First-principles data

antifluorite Be2C
functional: r2SCAN meta-GGA
magnetic moment per atom: 0.0 μ_B/atom

(10-11) AsN3Th3 surface [#148]
functional: r2SCAN meta-GGA
surface energy σ: 1.0 J/m^2

B2 MnZn [Pm-3m]
functional: r2SCAN meta-GGA
mean atomic volume: 14 A^3/atom
measured: volume = 14.47 Å³/atom (diffraction)

Th-Co-Ni compound ThCo2Ni3 [#65], (2 0 1) face
functional: r2SCAN meta-GGA
surface energy σ: 2.0 J/m^2

Ta-Cu compound TaCu3 [#225], (3 3 1) face
functional: r2SCAN meta-GGA
surface energy σ: 2.3 J/m^2

Y5Mo2O12 (yttrium molybdenum oxide) [#12]
functional: r²SCAN, at 300 K with vibrations
V(300 K) from r2SCAN with phonon contributions: 13.29 A^3/atom
measured: volume = 13.10 Å³/atom (diffraction)

MnPd7 [Fm-3m]
functional: r2SCAN meta-GGA
highest magnetic moment on any atom: 4.27 μB
saturation magnetization: 0.63 T
abs((N_↑ − N_↓)/(N_↑ + N_↓)) at EF: 56 %
energy change from FM to the most stable non-FM ordering: 24 meV per magnetic atom

perovskite O3ScV
functional: HSE06 hybrid DFT
enthalpy of formation: -3.2 eV atom⁻¹

Mg-In compound Mg3In [#194], (10-10) face
functional: DFT-LDA
electron work function: 4.0 eV

K2Si4O9 [P63/m]
functional: diffusion Monte Carlo on cohesion (with LDA's fixed nodes, against r²SCAN)
ΔE_coh (DMC − DFT): 0.01 eV atom⁻¹

Co10OsB3 [Fm-3m]
functional: r2SCAN meta-GGA
B0: 255 GPa

NaAlO2 [Fd-3m]
functional: HSE06 hybrid DFT
calculated smallest direct gap: 2.87 eV

AgSbS [Pnma]
functional: r²SCAN+rVV10
remark: the crystal is unstable
−ΔE_rxn for O2 uptake: 5.74 eV per molecule

Co2P (cobalt phosphide) [#174]
functional: r2SCAN meta-GGA
enthalpy of formation: -0.4 eV atom⁻¹
measured: Co2P (Pnma): formation enthalpy = -44.8 kcal/mol (298 K)

MnPdO4 (manganese palladium oxide) [#10]
functional: r²SCAN+U
theoretical density: 6.33 g/cc
energy above the convex hull of competing phases: 29 meV per atom

L12 Pt3In [Pm-3m]
functional: r2SCAN meta-GGA
shear modulus μ: 68 GPa
elastic modulus: 185 GPa